Simulation summary

Task: estimate the DFT-PBE result for Ba2ZrTiO6 (barium zirconium titanium oxide) (Fm-3m, cubic) (at 20 gigapascals).
Answer: computed band-gap energy 2.52 eV
Measurements on Ba2ZrTiO6 (alloy, Pm-3m) at ambient pressure find a band gap of 3.3 eV (diffuse reflectance).

Task: estimate the AM05 result for SnGe4Te5 (Cm).
Answer: computed band-gap energy 0.34 eV

Q: What does DFT-HSE06 give for CdHgSe2 (P-4m2) (-0.5% biaxial strain in the (001) plane)?
A: The computed band-gap energy is 0.56 eV.

Q: What does RPBE give for ordered ZnS0.5Se0.5 (R-3m, rhombohedral)?
A: The computed band-gap energy is 0.00 eV.